{"compound": "SrCaIr2In8", "space_group": "Pmm2", "method": "PBEsol", "E_form [eV per atom]": -0.38}
{"compound": "L12 TiPt3", "space_group": "Pm-3m", "system": "-1% uniaxial strain along [001]", "method": "PBEsol", "cell volume per atom [A^3/atom]": 14.8, "measured": "unstrained TiPt3 (Pm-3m): volume = 14.80 Å³/atom (diffraction)"}
{"compound": "ZrO2", "space_group": "P42/nmc", "system": "+2.25% shear strain between [001] and [110]", "method": "HSE06+BSE", "BSE refractive index at 589 nm": 2.351, "measured": "ZrO2 (tetragonal, P42/nmc): refractive index = 2.05 (film, visible region, approximate)"}
{"compound": "In4GaP4Bi", "space_group": "R3m", "method": "PET-MAD-S 1.6 (machine-learned potential)", "cell volume per atom [A^3/atom]": 26.7}
{"compound": "ZrMo3Se2Te6", "space_group": "P3m1", "method": "rev-vdW-DF2", "E_form [eV per atom]": -0.46}
{"compound": "MnF3", "space_group": "Pm-3m", "system": "non-spin-polarized", "method": "PBEsol", "cell volume per atom [A^3/atom]": 12.8, "measured": "MnF3 (C2/c): volume = 12.55 Å³/atom (diffraction)"}
{"compound": "Y2BiO2", "space_group": "I4/mmm", "system": "under uniaxial strain of +3.6% in the [100] direction", "method": "HSE06", "N(E) within ~0.2 eV of E_F [states/eV per atom]": 0.113}
{"compound": "Sr4As2ClBr", "space_group": "P-1", "system": "P-1 site ordering", "method": "CAM-B3LYP", "theoretical band gap [eV]": 4.58}
{"compound": "VPtS2Se2", "space_group": "Pm", "method": "rev-vdW-DF2", "mass per unit volume [g cm⁻³]": 6.708, "mean nearest-neighbour distance [Å]": 2.421, "unit-cell parameter a [Å]": 8.135, "lattice parameter b [Å]": 3.489, "lattice constant c [Å]": 8.219, "β angle of the conventional unit cell [degrees]": 96.58}
{"compound": "Cd8Ge", "space_group": "I4/mmm", "method": "PET-MAD-S 1.6 (machine-learned potential)", "incompressibility [GPa]": 57}
{"compound": "Ge4SiC", "space_group": "P3m1", "system": "(0001) plane strained biaxially by -2%", "method": "SG4", "N(E) within ~0.2 eV of E_F [states/eV per atom]": 0.245, "strain energy E_s [meV atom⁻¹]": 7.756, "average in-plane stress (σ_xx + σ_yy)/2 (tensile > 0) [GPa]": -3.032}
{"compound": "Ta8Hg", "space_group": "I4/mmm", "system": "under uniaxial strain of +2.4% in the [110] direction", "method": "PET-MAD-S 1.6 (machine-learned potential)", "cell volume per atom [A^3/atom]": 18.4}